How well do first-principles methods describe spinel Y2CdSe4?

Lattice constant a
- calculated, DFT-r2SCAN: 11.73 Å
- calculated, DFT-PBE: 11.8 Å
- calculated, DFT-PBEsol: 11.62 Å
- experiment: 11.65 Å (spinel)
- experiment: 11.66 Å (experimental value from ICSD)